{"formula": "PtIn2", "sg": "No. 225", "case": "hafnium incorporated on the indium sublattice, 1 out of 16", "xc": "r2SCAN meta-GGA", "unit cell dimension a [Å]": 6.409, "average distance from the dopant site to its 4 nearest neighbors [Å]": 2.687, "change in average atomic volume [%]": 0.243}
{"formula": "AgGaTe2", "sg": "P21/c", "xc": "HSE06 hybrid DFT", "volume per atom [Å³ per atom]": 30.5, "lab value": "AgGaTe2 (I-42d): volume 29.51 Å³/atom (diffraction)"}
{"formula": "NiCuAl3", "sg": "R3m", "xc": "EAM (force field)", "remark": "doubtful: it relaxed to a cell whose proportions differ from the given one's by over 8%", "incompressibility [GPa]": 90}
{"formula": "V5MoFe2", "sg": "No. 139", "case": "chromium incorporated on the molybdenum sublattice, 1 out of 4", "xc": "HISS", "DOS within ~0.4 eV of EF [states/eV per atom]": 0.384}
{"formula": "Ba5Ta4O15", "sg": "P-3m1", "xc": "revPBE0", "theoretical max. energy gap near EF [eV]": 5.362, "theoretical energy of the lowest unoccupied state relative to the highest occupied state [eV]": 5.362, "lab value": "band gap 3.9 eV (layered perovskite type, powder)"}
{"formula": "La5AgIn4(1 0 1) slab", "sg": "No. 123", "case": "film 10.9 angstroms in thickness", "xc": "HSE06 hybrid DFT", "theoretical bandgap energy [eV]": 0.00}
{"formula": "TiNb2V(1 1 0) slab", "sg": "No. 216", "case": "film 9.0 angstroms in thickness", "xc": "PBEsol+DMFT", "maximum dynamically screened moment of a d shell in the paramagnetic state [μB]": 1.700, "largest unscreened (instantaneous) d-shell local moment [μB]": 2.532, "quasiparticle mass enhancement 1/Z": 1.665}
{"formula": "SrPuO4", "sg": "No. 166", "case": "sulfur incorporated on the oxygen sublattice (4-fold site), 1 out of 16", "xc": "GGA-PBEsol", "remark": "doubtful", "c-axis length [Å]": 18.89}
{"formula": "VMoN(1 0 0) slab", "sg": "No. 129", "case": "film 7.2 angstroms in thickness", "xc": "GGA-PBEsol", "specific surface energy [J m⁻²]": 2.90}
{"formula": "MgZrAg", "sg": "No. 129", "xc": "DFT-LDA", "remark": "doubtful: it includes the strain energy of another functional's geometry", "enthalpy of formation [eV atom⁻¹]": -0.15}
{"formula": "SrCuMnTe3(0 1 0) slab", "sg": "No. 11", "case": "film 4.1 angstroms in thickness", "xc": "r2SCAN meta-GGA", "magnetic moment [μB/atom]": 0.67}
{"formula": "Sr4Pt2Cd6Al5Ga3", "sg": "Fmm2", "xc": "r²SCAN+SOC", "DOS within ~0.4 eV of EF [states/eV per atom]": 0.405}
{"formula": "LaAu2Ag2(1 0 0) slab", "sg": "No. 139", "case": "film 8.0 angstroms in thickness", "xc": "r²SCAN+SOC", "remark": "doubtful: it includes the strain energy of another functional's geometry", "specific surface energy [J m⁻²]": 1.10}
{"formula": "Ba2Pt8As", "sg": "No. 8", "case": "neutral barium vacancy, 33 atoms per supercell", "xc": "SG4", "DOS within ~0.4 eV of EF [states/eV per atom]": 0.612}
{"formula": "Ni2InSn2", "sg": "No. 59", "xc": "r2SCAN meta-GGA", "remark": "doubtful", "DOS within ~0.2 eV of EF [states/eV per atom]": 0.319}
{"formula": "RbLiSe", "sg": "P4/nmm", "case": "(100) surface, 16.0 Å film", "xc": "DFT-LDA", "VBM depth below vacuum [eV]": 4.18}
{"formula": "SrCaMgPSb", "sg": "No. 36", "case": "neutral magnesium vacancy, 30 atoms per supercell", "xc": "rMGGAC", "theoretical max. energy gap near EF [eV]": 1.707, "theoretical energy of the lowest unoccupied state relative to the highest occupied state [eV]": 0.000}
{"formula": "CaMg3Cu3", "sg": "P63/m", "xc": "SevenNet-0 (machine-learned potential)", "G_Hill [GPa]": 13.61, "Hill Young's modulus EH [GPa]": 36.00, "elastic stiffness coefficient c11 [GPa]": 37.90, "elastic stiffness coefficient c12 [GPa]": 20.34, "elastic stiffness coefficient c13 [GPa]": 38.78, "elastic stiffness coefficient c33 [GPa]": 92.24}
{"formula": "Ti6PdSb", "sg": "Pm-3", "xc": "r²SCAN+SOC", "DOS within ~0.4 eV of EF [states/eV per atom]": 1.064}
{"formula": "Cu2SiS3", "sg": "No. 43", "case": "iodine incorporated on the sulfur sublattice (site 3 of 3), 1 out of 12", "xc": "r2SCAN meta-GGA", "M_tot per cell [μB]": 1, "largest local spin magnetic moment μ_spin [μB]": 0.161}
{"formula": "TiVO3", "sg": "No. 155", "xc": "HSE06 hybrid DFT", "remark": "not the ground state", "DOS within ~0.4 eV of EF [states/eV per atom]": 0.015, "largest local spin magnetic moment μ_spin [μB]": 1.895}
{"formula": "ordered In0.2Ga0.8Sb", "sg": "No. 44", "xc": "MGGAC", "directional harmonic mean hole mass ⟨1/mh*⟩⁻¹ [m_0]": 0.177, "median optical excitation energy [eV]": 3.970}
{"formula": "Mo3Te2Se4", "sg": "No. 8", "xc": "TPSS", "theoretical bandgap energy [eV]": 0.77}
{"formula": "Mg4NiAu2(10-10) slab", "sg": "No. 166", "case": "film 6.4 angstroms in thickness", "xc": "r2SCAN meta-GGA", "theoretical bandgap energy [eV]": 0.00}
{"formula": "ScAu(1 1 0) slab", "sg": "No. 221", "case": "film 4.7 angstroms in thickness", "xc": "HSEsol", "remark": "doubtful: it includes the strain energy of another functional's geometry", "specific surface energy [J m⁻²]": 1.32}
{"formula": "ScCu5Sn2", "sg": "No. 123", "case": "neutral tin vacancy (12-fold site), supercell size: 32 atoms, reference: pure elements", "xc": "DFT-LDA", "remark": "doubtful: it includes the strain energy of another functional's geometry", "defect formation enthalpy ΔHf [eV]": 3.19}
{"formula": "HCuTlSO5", "sg": "P21/m", "case": "neutral O vacancy (site 1 of 4), 36-atom cell, from the pure elements", "xc": "r2SCAN meta-GGA", "remark": "doubtful: two programs disagree under PBEsol", "defect formation enthalpy ΔHf [eV]": 3.55}
{"formula": "TiHf2NbO8", "sg": "No. 65", "case": "neutral oxygen vacancy (next to 2 Hf and 1 Ti), 24 atoms per supercell", "xc": "TASK", "M_tot per cell [μB]": 2, "largest local spin magnetic moment μ_spin [μB]": 0.865}
{"formula": "NbW2MoB4", "sg": "Amm2", "case": "neutral B vacancy (site 1 of 3), 24-atom cell, from the pure elements", "xc": "PET-MAD-S 1.6 (machine-learned potential)", "defect formation enthalpy ΔHf [eV]": 1.35}
{"formula": "Pd3AgTe(0 1 0) slab", "sg": "No. 11", "case": "film 7.1 angstroms in thickness", "xc": "WC", "remark": "doubtful: it includes the strain energy of another functional's geometry", "specific surface energy [J m⁻²]": 1.14}
{"formula": "TiVC2", "sg": "No. 194", "xc": "SevenNet-l3i5 (machine-learned potential)", "G_Hill [GPa]": 127.6, "Hill Young's modulus EH [GPa]": 332.6, "elastic stiffness coefficient c11 [GPa]": 474.4, "elastic stiffness coefficient c12 [GPa]": 213.6, "elastic stiffness coefficient c13 [GPa]": 191.7, "elastic stiffness coefficient c33 [GPa]": 408.5}
{"formula": "KNbO3", "sg": "P4mm", "case": "Ni substituting for Nb, 16.7% Ni", "xc": "HSE06 hybrid DFT", "remark": "doubtful", "theoretical max. energy gap near EF [eV]": 1.214}